[r²SCAN] monoclinic Ba1 Hf1 Sb2 (C2/m, no. 12): atomic volume = 32.3 Å^3/atom
[MACE-MPA-0 (machine-learned potential)] monoclinic Ag2 Hg1 S1 Si1 Te3 (Cm, no. 8): lowest zone-center optical phonon frequency (negative if imaginary) = 24.37 cm⁻¹
[GFN1-xTB (tight binding)] trigonal Al3 In3 P5 Sb1 (P3m1, no. 156): atomic volume = 24.2 Å^3/atom
[GGA-PBEsol] tetragonal gallium orthoarsenate (GaAsO₄) (I4₁/amd, no. 141): atomic volume = 10.4 Å^3/atom; vs measured: GaAsO4 (P3121): volume = 13.61 Å³/atom (173 K, diffraction)
[GGA-PBEsol] Mg4PdAg (P4/mmm): incompressibility = 59 GPa
[GGA-PBEsol] trigonal Ga2 Ge2 Sr1 (P3̄m1, no. 164): bulk resistivity × MFP, c direction = 59.41 10⁻¹⁶ Ω m²
[DFT-LDA] tetragonal Cd5 Se1 Te4 (I4̄, no. 82): electron effective mass = 0.04 mₑ
[DSH] monoclinic Ga1 In1 P2 (C2/m, no. 12): computed energy gap = 1.12 eV; vs measured: Ga1 In1 P2 (alloy, F-43m): band gap = 1.9 eV (295 K)
[GGA-PBEsol] hexagonal Cu1 La1 P1 (P6₃/mmc, no. 194), lattice parameters set to LaRhP values: phonon contribution to the basal-plane electrical resistivity at 300 K = 45.32 μΩ cm, c-axis electron-phonon resistivity at 300 K = 104.5 μΩ cm, λ = 0.498, average distance an electron travels between collisions at 300 K = 2.702 nm
[GGA-PBEsol] orthorhombic Cd2 O4 Zr1 (Imma, no. 74): formation enthalpy = -2.05 eV/atom
[r²SCAN] rhombohedral Al3 Co1 Ti2 (R3̄m, no. 166), under an applied pressure of 4 GPa: lowest zone-center optical phonon frequency (negative if imaginary) = 122.2 cm⁻¹
[HISS] Pt3In (Cmmm): computed energy gap = 0.00 eV; vs measured: Pt3In (Cu3Au type, Pm-3m): band gap = 0 eV (a metal, no gap)